Computed values

| compound | symmetry | system | theory | result | lab value |
|---|---|---|---|---|---|
| Ga₂PAs | #8 | -3% biaxial strain in the (100) plane | PBEsol | theoretical lowest direct band-gap energy E_dir 1.093 eV | GaP0.5As0.5 (alloy, F-43m): smallest direct gap = 2.04 eV (polycrystal, 1e+17 carriers per cm³, 300 K, electroreflectance) |
| MoAs | #194 | - | LDA | ΔHf -0.27 eV per atom | - |
| MgZnSi2N4 | P21 | +1.6% uniaxial strain along [100], other dimensions held | PET-OMAD-S+D3(BJ) (machine-learned potential) | strain energy 2.784 meV/atom; uniaxial normal stress (compression negative) 5.350 GPa | - |
| ZrTe₂ | - | 2D form, on the lattice of TiTe2 | LDA | DOS within ~0.2 eV of EF 0.501 states/eV per atom | - |
| PtPd₂NiSi₄ | #6 | - | PBE | volume 14.5 Å^3/atom | - |
| BiTaO₄ | #65 | - | HSE06 | theoretical lowest direct band-gap energy E_dir 2.972 eV | BiTaO4 (P-1): band gap = 2.77 eV (powder, UV-visible diffuse reflectance) |
| rhombohedral BiAlO3 | R3c | - | MACE-MPA-0 (machine-learned potential) | volume 11.6 Å^3/atom | - |
| LiAgTa₂O₆ | #155 | +3% biaxial strain in the (0001) plane | HSE06@PBE | theoretical bandgap 3.93 eV | - |
| Zn₂SSe | #115 | -0.5% uniaxial strain along [100] | PBEsol | lattice constant c 5.515 angstrom; ρ 4.842 g/cm³; mean nearest-neighbor separation 2.358 angstrom; minimum first-shell distance around Zn 2.335 angstrom; distance from Zn to its farthest first-shell neighbor 2.424 angstrom | - |
| Sr₂PbZrO₆ | #123 | at 4.5 GPa | PBEsol | volume 14.2 Å^3/atom | - |
| HfGeO₄ | #65 | - | PW91 | electron band mass 0.34 mₑ | - |
| ilmenite CdSnO₃ | - | - | PET-OMat-S (machine-learned potential) | volume 13.6 Å^3/atom | - |